First-principles data

Compound & Space group & Functional & E_f [eV per atom] & measured \\
\hline
wurtzite-derived ZnSiN2 & - & HSE06 & -0.88 & - \\
Na2Se2 & P63/mmc, #194 & HSEsol & -0.93 & formation enthalpy -193.9 kJ/mol for NaSe (reaction calorimetry in liquid ammonia) \\
Li2La6As7 & R-3, #148 & r2SCAN & -1.52 & - \\
TiAu2Cd & Fm-3m, #225 & r2SCAN & -0.33 & - \\
Li2UPt2 & I4/mmm & r2SCAN & -0.62 & - \\
ThHfN2 & Pnma, #62 & r2SCAN & -1.79 & - \\
K2PdBr5 & P4/m & r2SCAN & -1.20 & - \\
NpCo2 & R3m & r2SCAN & -0.05 & - \\